Task: estimate the DFT-PBEsol result for cubic Ac2ZnSn in Fm-3m, #225 ((001) in-plane biaxial strain of -0.5%).
Answer: volume 31 Å³/atom

Task: estimate the GFN1-xTB (tight binding) result for trigonal Al2GaP3 in P3m1, #156.
Answer: volume 22 Å³/atom

Task: estimate the DFT-PBEsol result for trigonal zinc silicon nitride in P3m1, #156.
Answer: volume 10 Å³/atom

Q: What does PBE+D3(BJ) give for trigonal HfTaSnS6 in P3m1, #156 (under 3 GPa)?
A: The volume is 19 Å³/atom.

Task: estimate the SevenNet-0 (machine-learned potential) result for monoclinic Li2VScO4 in P2/m, #10.
Answer: volume 10 Å³/atom

Task: estimate the PET-OMat-S (machine-learned potential) result for α-NaFeO2-type SrHfN2 in R-3m, #166.
Answer: volume 14 Å³/atom

Task: estimate the rev-vdW-DF2 result for hexagonal PbZnS2 in P-6m2, #187.
Answer: volume 28 Å³/atom

Q: What does SevenNet-l3i5 (machine-learned potential) give for rhombohedral Mo6Co7 in R-3m, #166?
A: The volume is 13 Å³/atom.
Measurements on Mo6Co7 (R-3m) find a volume of 12.90 Å³/atom (diffraction).

Q: What does LAK give for rhombohedral WTi4C5 in R-3m, #166 ((0001) in-plane biaxial strain of -2.25%)?
A: The volume is 10 Å³/atom.

Q: What does DFT (LDA) give for cubic bismuth ruthenate in Fd-3m, #227 ((001) in-plane biaxial strain of -0.5%)?
A: The volume is 12 Å³/atom.

Q: What does DFT (LDA) give for Ge2InSbTe5 in P-3m1 (P-3m1 order with 0% unlike pairs)?
A: The volume is 28 Å³/atom.

Q: What does DFT-PBEsol give for monoclinic Sn2GeSiO8 in Pm, #6?
A: The volume is 10 Å³/atom.

Task: estimate the PET-MAD-S 1.6 (machine-learned potential) result for trigonal HgHfNSb in P3m1, #156.
Answer: volume 25 Å³/atom

Q: What does SevenNet-l3i5 (machine-learned potential) give for tetragonal Rb3TiF7 in P4/mbm, #127 ((001) in-plane biaxial strain of +0.5%)?
A: The volume is 19 Å³/atom.
In the lab, unstrained Rb3TiF7 (P4/mbm) shows a volume of 18.28 Å³/atom (diffraction).

Q: What does PET-OMat-S (machine-learned potential) give for orthorhombic PbMgSSe in Pmm2, #25?
A: The volume is 31 Å³/atom.

Task: estimate the PET-MAD-S 1.6 (machine-learned potential) result for wurtzite aluminum nitride in P63mc, #186 ((0001) in-plane biaxial strain of +1%).
Answer: volume 11 Å³/atom
When unstrained AlN (P63mc) is measured, the volume is 10.43 Å³/atom (diffraction).